Calculated properties

Zr2GeAs3 (space group P-4m2) / r²SCAN / modulus of rigidity: 51 GPa / Young's modulus of elasticity: 132 GPa
BaZnOS (barium zinc oxysulfide) (space group Cmcm) / DD-r2SCANH with spin-orbit coupling / calculated energy band gap: 4.0 eV [experiment: band gap = 3.9 eV (powder, diffuse reflectance)]
delta-Ni2Al3 (space group P-3m1), (0001) surface, no spin / r²SCAN / surface energy γ: 1.9 J/m2
LaNi4Si (space group Cmmm), helium interstitial defect (He_i) / r²SCAN / binding energy of an extra helium atom to the host lattice: -2.07 eV / volume occupied by a single inserted He atom: 5.0 Å3 / M_tot(host cell + one He atom) − M_tot(host cell): 0.00 μB
(311)-oriented ordered Ta0.5Nb0.5Tc surface (space group Fm-3m) / r²SCAN / surface energy γ: 3.4 J/m2
Mg2Cd2Te3Se (space group C2) / DD-r2SCANH with spin-orbit coupling / calculated energy band gap: 2.6 eV
Sr2NiTeO6 (space group P-1) / HSE / ΔHf: -2.1 eV per atom
Sr2Zn2I (space group R-3m) / r2SCAN+rVV10 (remark: another defect is cheaper) / minimum site-exchange energy of two unlike atoms: 3.61 eV
AlN (aluminum nitride) / HSE / calculated energy band gap: 5.6 eV [experiment: band gap = 6.0 eV (hexagonal)]
Heusler Ni2MnGe / r²SCAN / max. atomic moment: 3.68 μB / Js: 1.06 T / absolute value of the spin polarization at EF: 21 % / energy gain of the FM state over the most stable alternative spin configuration: 83 meV per magnetic atom
Na3Sn (space group I4/mmm) / r²SCAN / ΔHf: -0.2 eV per atom
(101)-oriented Cd15Be8NbO24 surface (space group P1) / r²SCAN / surface energy γ: 0.7 J/m2
Mg13In3 (space group P-6m2) / r²SCAN / K0: 43 GPa
Rb4PrBi(IO3)10 (space group C2) / r²SCAN / ΔHf: -0.9 eV per atom
Gd11YAl20O48 (space group F222) / r²SCAN / mass density: 5.86 g/cm3 / decomposition energy (negative if stable): 1 meV/atom / energy of cohesion: 6.73 eV per atom
(010)-oriented CrVMoO7 surface (space group P-1) / the study of adsorption in HSE06+D4 (starting from r2SCAN's structures) / HSE06-D4 Ead of H: -0.55 eV
Sr2NiIrO6 (space group I4/m) / r²SCAN / mass density: 7.18 g/cm3 / decomposition energy (negative if stable): -33 meV/atom / energy of cohesion: 5.16 eV per atom
AlSb (aluminum antimonide) / HSEsol / calculated energy band gap: 1.7 eV [experiment: band gap = 1.6 eV]
Li3Rh2In3 (space group R3m) / r²SCAN / modulus of rigidity: 34 GPa / Young's modulus of elasticity: 90 GPa
ZrW2 (space group Fd-3m), (110) surface / r²SCAN / surface energy γ: 3.2 J/m2
SrBiSbO6 (space group P312) / r²SCAN / ΔHf: -1.8 eV per atom
(111)-oriented SrRh2B2 surface (space group Fddd), slab: large / r²SCAN / Ead of C using r²SCAN: 2.50 eV / Ead of O using r²SCAN: -2.13 eV / E_ads(C) − E_ads(O) (r2SCAN): 4.633 eV
(11-1)-oriented HfZr2C2 surface (space group C2/c) / r²SCAN / vacuum work function: 3.4 eV
Mg2VN3 (space group Cmc2_1) / TASK / calculated direct–fundamental bandgap difference (TASK): 0.32 eV